## In4Te3 (space group R-3m)
GGA-PBEsol results
calculated VBM–CBM gap: 0.00 eV
measured: In4Te3 (Pnnm): band gap = 0.48 eV